Computed values

| Formula | Space group | Case | measured | Theory | Remark | Result |
|---|---|---|---|---|---|---|
| ZrTiSnS6 | - | atomically thin sheet, keeping the ZrTiSnSe6 lattice | - | PBEsol | - | ionization potential (IP) 6.60 eV |
| La2RuAlO6 | I4/m | -2.4% uniaxial strain along [001] | - | PBE | - | lattice constant a 5.535 Å; c 7.692 Å; calculated density 7.072 g/cm^3; nearest-neighbor distance averaged over all atoms 2.020 Å; shortest La nearest-neighbour distance 2.476 Å; longest La–neighbour distance in the first coordination sphere 2.769 Å |
| copper iron diselenide | P3m1, no. 156 | - | - | PBE | - | magnetization M 0.93 μB/atom |
| Ga2TeSe | P-3m1, no. 164 | P-3m1-type order, 15% pairs of dissimilar atoms | - | PBE+D3(BJ) | - | calculated density 5.268 g/cm^3; nearest-neighbor distance averaged over all atoms 2.517 Å; lattice constant a 3.935 Å; c 32.55 Å |
| boron monophosphide | P-6m2, no. 187 | - | BP (F-43m): shear modulus 136 GPa, Young's modulus 362 GPa (polycrystal, nanoindentation) | rev-vdW-DF2 | - | G_VRH 46.66 GPa; aggregate Young's modulus Y (VRH) 114.8 GPa; elastic modulus C11 404.0 GPa; elastic modulus C12 111.4 GPa; elastic modulus C13 -0.96 GPa |
| YSc | P-6m2, no. 187 | -1.2% (0001) biaxial strain | - | PBEsol | - | lattice constant a 3.405 Å; c 5.364 Å; calculated density 4.128 g/cm^3; nearest-neighbor distance averaged over all atoms 3.325 Å; shortest Y nearest-neighbour distance 3.325 Å; longest Y–neighbour distance in the first coordination sphere 3.405 Å |
| Rb2NaAgTi2O6 | C2, no. 5 | under +6.75% shear between [001] and [010] | - | PBEsol | - | theoretical direct band gap 2.404 eV |
| PdNi3Si4 | Pm | +0.75% biaxial strain in the (001) plane | - | r2SCAN | - | average DOS within approximately ±0.2 eV of the Fermi level 0.241 states/eV per atom |
| SnSiO4 | Pmmm | at 5 GPa | - | r2SCAN | - | lattice constant a 2.936 Å; cell length b 6.299 Å; c 6.412 Å; calculated density 5.903 g/cm^3; nearest-neighbor distance averaged over all atoms 1.861 Å; shortest Si nearest-neighbour distance 1.755 Å |
| NbTi2VO8 | Cmm2, no. 35 | - | - | revPBE | - | theoretical band gap 0.00 eV |
| In4PAs2Sb | P3m1, no. 156 | - | - | r2SCAN | - | softest optical mode frequency at q = 0 (negative if unstable) 31.34 cm-1 |
| high-temperature cubic Ni3Sn | - | - | volume 13.37 Å³/atom (diffraction) | PBE | - | volume per atom 13.3 Å^3/atom |
| FeB-type YCu | Pnma | - | a = 7.094 Å (neutron diffraction, on the paper's own axes) | PBEsol | - | calculated density 6.108 g/cm^3; nearest-neighbor distance averaged over all atoms 2.712 Å; lattice constant a 7.060 Å; cell length b 4.418 Å; c 5.315 Å; ⟨d⟩ from the Cu site to its 2 NNs 2.612 Å |
| MgEuCoAl3 | Pmma, no. 51 | - | - | PBE+U | - | maximum local spin moment 6.720 μ_B |
| BeSe | P42/mnm | - | BeSe (F-43m): band gap 4.2 eV | revTPSS | - | theoretical band gap 2.99 eV |
| TiCoSi | Pnma | - | - | PET-OMAD-S (machine-learned potential) | - | volume per atom 12.6 Å^3/atom |
| NiAs-type platinum monobismuthide | - | - | - | PET-OMAD-S (machine-learned potential) | without LO-TO splitting | highest-frequency Γ mode without LO–TO splitting 167 cm-1 |
| TaNbC2 | P-6m2, no. 187 | - | - | PBEsol | - | average DOS within approximately ±0.2 eV of the Fermi level 0.813 states/eV per atom; ⟨vF⟩ 3.573 10⁵ m/s |
| Li3CuB4C4 | P2/m, no. 10 | +1.5% uniaxial strain parallel to [001] | - | PBE | - | longest B–neighbour distance in the first coordination sphere 1.602 Å; ⟨ε⊥⟩ -0.279 % |
| MgZnO2 | Pmc21 | - | MgZnO2 (alloy, P63mc): band gap 4.5 eV (film) | PBEsol | - | theoretical direct band gap 2.020 eV |
| zinc-blende SiGe | - | +3.6% biaxial (110) strain at constant perpendicular cell length | - | PBE | - | softest optical mode frequency at q = 0 (negative if unstable) 364.0 cm-1 |
| WSTe | P3m1, no. 156 | - | - | r2SCAN+rVV10 | - | average DOS within approximately ±0.4 eV of the Fermi level 0.383 states/eV per atom |
| Zr3Nb2Cr3N8 | Pm, no. 6 | - | - | MACE-MPA-0 (machine-learned potential) | - | G_VRH 95.25 GPa; aggregate Young's modulus Y (VRH) 250.5 GPa; Poisson's ratio from the Hill-averaged bulk and shear moduli 0.315; longitudinal wave velocity of the polycrystalline aggregate 7.013 km/s; shear sound speed (polycrystalline) 3.646 km/s; Debye temperature from elastic wave velocities 554.1 K |
| TaWAl6 | C2/m, no. 12 | - | - | LDA | doubtful: it includes the strain energy of another functional's geometry | enthalpy of formation -0.22 eV/atom |